DFT-PBEsol run on W2RhCo5 in No. 38, +3% biaxial strain in the (100) plane finished: calculated band-gap energy = 0.00 eV
PBE+U run on Cs3VGe2O7 in No. 15 finished: net magnetization = 0.00 μB per atom
HSEsol run on ordered Cd0.5Hg0.5Se in No. 160, -3% biaxial strain in the (0001) plane finished: calculated lowest direct band-gap energy E_dir = 0.391 eV
LAK run on Pb2SbVO6 in Amm2, +1% uniaxial strain along [010] finished: calculated band-gap energy = 0.00 eV
PBE+D3(BJ) run on WMoS4 in P-6m2 finished: total (electronic + ionic) dielectric constant = 12.3
DFT (LDA) run on rock-salt HfN in Fm-3m finished: average volume per atom = 11.0 Å3/atom; vs observed: volume 11.53 Å³/atom (diffraction)
PET-MAD-S 1.6 (machine-learned potential) run on PbGe7 in No. 156 finished: c44 = 26.24 GPa
PBE+D3 run on KB2C6 in No. 38, +1.5% uniaxial strain along [010] finished: density of states N(E) averaged over approximately EF ± 0.2 eV = 0.223 states/eV per atom
DFT-PBEsol run on HFeS2 in Cmcm, at 9 GPa (remark: doubtful) finished: average volume per atom = 12.5 Å3/atom
DFT (LDA) run on AgAl3 in No. 12, +1.6% biaxial strain in the (001) plane finished: calculated band-gap energy = 0.00 eV
vdW-DF2 run on AlCu in No. 187, +2.4% biaxial strain in the (0001) plane, other dimensions held finished: density of states N(E) averaged over approximately EF ± 0.2 eV = 0.302 states/eV per atom, energy relative to the unstrained structure = 7.955 meV atom⁻¹, average in-plane stress (σxx + σyy)/2 (tensile > 0) = 3.544 GPa
DFT (r2SCAN) run on HgV2P4O14 in No. 2 finished: average volume per atom = 12.3 Å3/atom; vs observed: volume 12.29 Å³/atom (diffraction)
DFT-PBE run on ZrMoN2 in No. 164, +2% uniaxial strain along [1-100], other dimensions held finished: density of states N(E) averaged over approximately EF ± 0.2 eV = 0.358 states/eV per atom, Fermi velocity averaged over the Fermi surface = 3.306 10⁵ m/s, energy relative to the unstrained structure = 5.867 meV atom⁻¹, uniaxial normal stress (compression negative) = 8.525 GPa
MACE-MPA-0 (machine-learned potential) run on In3ScO6 in No. 148, R-3 order with 12% unlike pairs finished: ΔEf = -2.20 eV per atom
DFT (r2SCAN) run on ordered Hf0.25Zr0.25Ti0.5O2 in No. 21, +2% biaxial strain in the (100) plane finished: d_max from Zr to its first coordination shell = 2.185 Å, strain perpendicular to the (100) plane = -2.343 %
DFT-PBEsol run on ordered Hf0.5Ti0.5S2 in No. 11 finished: min. optical phonon freq. at Γ (imag. as negative) = 53.03 cm^-1
DFT-PBEsol run on ordered PbS0.25Se0.75 in No. 25 (remark: doubtful: it includes the strain energy of another functional's geometry) finished: ΔEf = -0.48 eV per atom
DFT (LDA) run on CsCaI2Br in No. 47, +2% biaxial strain in the (001) plane finished: energy relative to the unstrained structure = 4.459 meV atom⁻¹, average in-plane stress (σxx + σyy)/2 (tensile > 0) = 0.935 GPa
DFT-PBE run on B2 AuZn in Pm-3m, at 15 GPa finished: density of states N(E) averaged over approximately EF ± 0.2 eV = 0.220 states/eV per atom, Fermi velocity averaged over the Fermi surface = 15.46 10⁵ m/s
DFT-PBEsol run on scheelite strontium tungstate in No. 88, +2.4% uniaxial strain along [001] finished: effective mass of electrons = 2.87 m_e
PBE0@PBE run on CdHgS2 in P3m1, +1.5% biaxial strain in the (0001) plane finished: calculated lowest direct band-gap energy E_dir = 1.840 eV
DFT-PBE run on Co3NiSi4 in No. 146 finished: calculated band-gap energy = 0.00 eV
DFT (r2SCAN) run on diplatinum silicide (Pt2Si) in No. 189, +2.4% biaxial strain in the (0001) plane finished: density of states N(E) averaged over approximately EF ± 0.2 eV = 0.180 states/eV per atom
DFT-PBEsol run on CaMg2Bi2 in No. 164, -1% uniaxial strain along [1-100] finished: average volume per atom = 29.3 Å3/atom; vs observed: unstrained CaMg2Bi2 (P-3m1): volume 29.76 Å³/atom (diffraction)